DFT results

Within r2SCAN+rVV10, HgWO$_{4}$ (P2/c, No. 13) is found to have an atomic volume of 12.9 Å³/atom. In experiments on HgWO4 (C2/c), the volume is 13.47 Å³/atom (295 K, diffraction).